SrMg3SiN4 (space group I41/a), magnesium on the strontium site by r²SCAN with HSE06 band edges -> acceptor ionization energy (0/-) 3.59 eV, (0/-) thermodynamic transition level below the conduction band edge 0.17 eV
LaInO (space group P4/nmm), (1 0 0) face, outermost layer a half layer of LaInO, subsurface LaInO by r²SCAN -> surface energy γ 0.71 J/m^2
FrSc(SeO4)2 (space group P-3), interstitial hydrogen by r²SCAN with HSE06 band edges -> zero-phonon line (ZPL) for electron capture at q = 0 3.29 eV, relaxation energy for electron capture in charge state 0 1.86 eV, average phonon energy for electron capture in charge state 0 69 meV, classical CC-diagram barrier to nonradiative electron trapping by a defect of charge 0 0.28 eV, peak emission energy E_em for electron capture at charge 0 (if radiative) 1.43 eV, spectral width of the emission at room temperature (e⁻ capture, initial q = 0) 0.90 eV
MgAlON (space group Pca21), Al–Mg antisite pair, charge: 0 by r²SCAN -> formation energy of a close antisite pair 1.40 eV
double perovskite NiMnIn2O6 by r²SCAN+U -> E above hull 43 meV/atom, volumetric mass density 7.00 g/cm^3
Cs2LiVO4 (space group Cmc21), (0 1 0) face, outermost layer Cs, subsurface Cs and O, from the bulk band edges by r²SCAN -> E_vac − E_VBM 4.21 eV
monoclinic ZrO2 (space group P21/c), Si on Zr's site next to a vacancy of O by HSE06 (remark: shallow levels aren't counted) -> max. stable charge state 2 e, min. stable charge state -2 e
Zr2Ni12P7 (space group P-6), neutral zirconium vacancy defect, under Zr-rich growth conditions, lattice site 1d (1/3, 2/3, 0.5) by r²SCAN -> formation energy of the unrelaxed defect 3.18 eV, net moment change 0.0 μB
tin(II) oxysulfate (Sn2O(SO4)) (space group P-421c), carbon dopant on an oxygen site, reduced coordinates (0.17, 0.19, 0.65), position 8e by HSE06 -> (+/0) thermodynamic transition level above the valence band edge 1.45 eV, donor ionization energy (+/0) 3.14 eV, acceptor ionization energy (0/-) 1.76 eV, (0/-) thermodynamic transition level below the conduction band edge 2.83 eV, (-/2-) thermodynamic transition level above the valence band edge 2.04 eV, (-/2-) thermodynamic transition level below the conduction band edge 2.55 eV
tungsten aluminum boride (WAlB) (space group Cmcm), (1 0 0) face, outermost layer WAlB, subsurface WAlB by r²SCAN -> surface energy γ 3.13 J/m^2
K2AgTaS4 (space group Fddd), (0 1 1) face, outermost layer K, subsurface S, from the bulk band edges by r²SCAN+rVV10 -> conduction band minimum below the vacuum level 1.78 eV
Hf5Al3N (space group P63/mcm), (0001) face, outermost layer Hf2N, subsurface Hf3Al3 and, on the other side, outermost layer Hf3Al3, subsurface Hf2N by r²SCAN -> average surface formation energy 2.24 J/m^2, mean direction-averaged surface stress (tensile positive) 0.9 N/m
Cu2HgSiTeS3 (space group Cm), (110) surface, ending in half a plane of Hg over Te, from the bulk band edges by r²SCAN -> E_vac − E_VBM 4.59 eV
Ba2CaTeO6 (space group Fm-3m), Te vacancy by r²SCAN with HSE06 band edges (remark: further charges may be stable) -> number of unpaired electrons (q = +4) 0.00, number of unpaired electrons (q = +3) 1, number of unpaired electrons (q = +2) 0.00, number of unpaired electrons (q = 0) 0.00, number of unpaired electrons (q = -1) 1, number of unpaired electrons (q = -2) 0.00
BiZrO4 (space group P-1), (0 0 1) face, outermost layer O, subsurface BiO, from the bulk band edges by r²SCAN -> E_vac − E_VBM 6.20 eV
orthorhombic cesium lead bromide (space group Pnma), (1 0 1) face, outermost layer Br, subsurface Cs, from the bulk band edges by r²SCAN+rVV10 -> E_vac − E_VBM 6.24 eV [experiment: CsPbBr3 (perovskite, Pnma): ionisation energy = 5.5 eV (film, ultraviolet photoelectron spectroscopy)]
monoclinic hafnium oxide (space group P21/c), defect pair of a nitrogen dopant on an oxygen site and an yttrium dopant on a hafnium site by HSE06 -> metastable acceptor ionization energy (0/-) 2.06 eV, metastable (0/-) thermodynamic transition level below the conduction band edge 3.63 eV, metastable (-/2-) thermodynamic transition level above the valence band edge 2.00 eV, metastable (-/2-) thermodynamic transition level below the conduction band edge 3.69 eV
Cd2OS (space group Cm), (30-1) surface, ending in Cd over CdO2S2, from the bulk band edges by HSE06 -> conduction band minimum below the vacuum level 5.07 eV
orthorhombic antimony selenide (space group Pnma), interstitial hydrogen, under the most favorable growth conditions for the defect by r²SCAN+rVV10 with HSE06 band edges -> formation energy (charge +1, Fermi level at VBM) 0.37 eV, formation energy (charge -1, Fermi level at VBM) 2.22 eV
CuInSiS4 (space group I-4), N on S's site, in the growth that favours it most by r²SCAN with HSE06 band edges -> formation energy (charge 0, Fermi level at VBM) 2.59 eV, formation energy (charge -1, Fermi level at VBM) 3.72 eV
Ag2CdGeTe2Se2 (space group C2), (0 0 1) face, outermost layer a half layer of Cd, subsurface Te by r²SCAN+rVV10 -> direction-averaged surface stress (tensile positive) 0.2 N/m
EuFe4P12 (space group Im-3), (211) surface, ending in P over EuFe (out of EuFe2) and P and, on the other side, ending in Fe (out of EuFe2) over P by r²SCAN -> average surface formation energy 1.72 J/m^2, mean direction-averaged surface stress (tensile positive) -0.5 N/m
tetragonal zircon bismuth vanadate (space group I41/amd), (1 1 0) face, outermost layer 2 O, subsurface BiV, from the bulk band edges by HSE06 -> E_vac − E_VBM 8.34 eV
Na3DyCl6 (space group P21/c), magnesium dopant on a dysprosium site by r²SCAN+rVV10 with HSE06 band edges (remark: 4f levels left out) -> acceptor ionization energy (0/-) 1.96 eV, (0/-) thermodynamic transition level below the conduction band edge 4.80 eV